First-principles data

## ordered Sn0.2Ge0.8Te (Cm), -1.2% (001) biaxial strain
HSE06@PBE results
remark: doubtful: the step to a band edge, which was taken from another method's bands, may not hold here
calculated electronic band gap: 0.6 eV

## CdHg3STe3 (Pmm2), +2.25% uniaxial deformation along [100]
PBE results
a-axis length: 4.694 Å
cell parameter along the b axis: 9.214 Å
c-axis lattice parameter: 6.346 Å
crystallographic density Dx: 6.830 g/cm³
average nearest-neighbor distance: 2.745 Å
shortest Te–X distance (X in the first shell): 2.844 Å

## H12CuSnN2O6 (P-1), (100) in-plane biaxial strain of +3%, no out-of-plane cell relaxation
MS2 results
net magnetization: 0.0 μB per atom

## Ga3NAs2 (P3m1)
PBE results
crystallographic density Dx: 5.258 g/cm³
average nearest-neighbor distance: 2.232 Å
a-axis length: 3.808 Å
c-axis lattice parameter: 9.382 Å
mean bond length between the N site and its 4 nearest neighbours: 2.184 Å

## Be (P63/mmc), at 8 GPa
r2SCAN+rVV10 results
atomic volume: 7 Å³/atom
observed: Be (P63/mmc) at ambient pressure: volume = 8.11 Å³/atom (diffraction)

## Mn2CoNiP2 (P21/m), +4.5% shear strain between [001] and [010]
vdW-DF-cx results
electronic density of states near the Fermi level (within about 0.4 eV): 0.602 states/eV per atom
spin polarisation in the vicinity of the Fermi level: -38.42 %
largest single-site spin moment (m_max): 2.463 μB

## Ta-Cu compound TaCu (R-3m), +1.5% (0001) biaxial strain
PBEsol results
remark: doubtful
elastic strain energy: 7.002 meV per atom

## BaSrAs (Imm2)
MACE-MPA-0 (machine-learned potential) results
atomic volume: 36 Å³/atom